Computed values

Fe3SnC (space group No. 221) | DFT (r2SCAN) | formation enthalpy: 0.3 eV atom⁻¹
Hg6S5Se (space group No. 156) | SevenNet-0 (machine-learned potential) | formation enthalpy: -0.1 eV atom⁻¹
La2Sc2InGa2N7 (space group No. 44) | PET-OMAD-S (machine-learned potential) | formation enthalpy: -0.8 eV atom⁻¹
Sn3SSe4Te (space group No. 156) | PET-OMAD-S (machine-learned potential) (remark: doubtful: it includes the strain energy of another functional's geometry) | formation enthalpy: -0.3 eV atom⁻¹
In2AlGaAs4 (space group Pm) | DFT (PBE) | formation enthalpy: -0.3 eV atom⁻¹
Zr2TiMoN4 (space group No. 119) | SCAN (remark: doubtful: it includes the strain energy of another functional's geometry) | formation enthalpy: -1.5 eV atom⁻¹
Na2CuSi2O6 (space group No. 14) | SevenNet-0 (machine-learned potential) | formation enthalpy: -2.2 eV atom⁻¹
GeSiS4 (space group No. 82) | PBE+D3 | formation enthalpy: -0.6 eV atom⁻¹
SrCaRuO4 (space group I4mm) | DFT (PBE) | formation enthalpy: -2.1 eV atom⁻¹
Ta4CN (space group No. 149) | PBE+rVV10L (remark: doubtful: it includes the strain energy of another functional's geometry) | formation enthalpy: -0.8 eV atom⁻¹
MgZrAgTl (space group F-43m) | DFT (r2SCAN) | formation enthalpy: -0.1 eV atom⁻¹
tantalum pentoxide (space group No. 55) | WC (remark: doubtful: it includes the strain energy of another functional's geometry) | formation enthalpy: -2.8 eV atom⁻¹; vs experiment: Ta2O5 (β): formation enthalpy = -489 kcal/mol (powder, 298.15 K, combustion bomb calorimetry)
LiV2O4 spinel, started as Imma | DFT (r2SCAN) (remark: doubtful: it includes the strain energy of another functional's geometry) | formation enthalpy: -2.6 eV atom⁻¹
TaNbVSi6 (space group No. 3) | rev-vdW-DF2 | formation enthalpy: -0.4 eV atom⁻¹
nickeline (nickel arsenide) (space group No. 194), started as P63/mmc | PET-OMat-S (machine-learned potential) | formation enthalpy: -0.3 eV atom⁻¹; vs experiment: formation enthalpy = -72 kJ/mol (hexagonal, 298 K)
cubic PbTiO3 (space group Pm-3m), started as Pmmm | DFT (PBE) | formation enthalpy: -2.3 eV atom⁻¹; vs experiment: PbTiO3 (P4mm): formation enthalpy = -1191 kJ/mol, or -2.468 eV/atom (single crystal, 298 K, Knudsen effusion mass spectrometry with DSC heat capacities)
Li2GaAlGe2 (space group F-43m) | PET-OMat-S (machine-learned potential) | formation enthalpy: -0.3 eV atom⁻¹
TiCr3O6 (space group R3) | PBE+rVV10L (remark: doubtful: it includes the strain energy of another functional's geometry) | formation enthalpy: -2.2 eV atom⁻¹
LaAgZn (space group No. 187) | DFT (r2SCAN) (remark: doubtful: it includes the strain energy of another functional's geometry) | formation enthalpy: -0.4 eV atom⁻¹
WReS4, atomically thin sheet | DFT (PBEsol) (remark: doubtful: it includes the strain energy of another functional's geometry) | formation enthalpy: -0.6 eV atom⁻¹
Ca8MnSi2O14 (space group No. 5) | PBE+U | formation enthalpy: -3.2 eV atom⁻¹
TiWN2 (space group Pmm2) | DFT (PBEsol) | formation enthalpy: -1.2 eV atom⁻¹
InGa5As5Sb (space group No. 156) | DFT (r2SCAN) (remark: doubtful: it includes the strain energy of another functional's geometry) | formation enthalpy: -0.4 eV atom⁻¹
Ba2CrSO6 (space group I4/mmm) | PBE+U | formation enthalpy: -2.2 eV atom⁻¹
TaNb3P4 (space group No. 44) | DFT (PBEsol) | formation enthalpy: -1.1 eV atom⁻¹
Sc5Al3N8 (space group P-6m2), P-6m2 order with 25% unlike pairs | DFT (r2SCAN) | formation enthalpy: -1.8 eV atom⁻¹
ZrTa2C3 (space group No. 11) | PET-OMAD-S (machine-learned potential) | formation enthalpy: -0.8 eV atom⁻¹
LaTaN2O (space group Fmmm) | DFT (PBEsol) | formation enthalpy: -2.1 eV atom⁻¹
WMoAl10 (space group No. 149) | DFT (PBE) | formation enthalpy: -0.2 eV atom⁻¹
HfPbSi2O8 (space group No. 119) | MACE-MPA-0 (machine-learned potential) | formation enthalpy: -2.6 eV atom⁻¹
LuAg2In (space group Fm-3m) | PET-OMat-S (machine-learned potential) | formation enthalpy: -0.3 eV atom⁻¹
LuYAl2O6 (space group No. 51), Pmma order with 33% unlike pairs | DFT (PBEsol) | formation enthalpy: -3.4 eV atom⁻¹